Ce2Ni7-type Th2Fe7: calculated and measured properties

Volume. In the lab it is 16.08 Å³/atom (diffraction). Calculations give 15.98 Å³/atom with DFT (r2SCAN).

Net moment. In the lab it is 1.07 μB (saturation moment per atom, Ce2Ni7 type, 0 K). Calculations give 1.712 μB/atom with DFT (r2SCAN).